DFT results

- rhodium (Rh): optB88-vdW atomic volume 14 Å^3/atom; vs experiment: volume 13.75 Å³/atom (diffraction)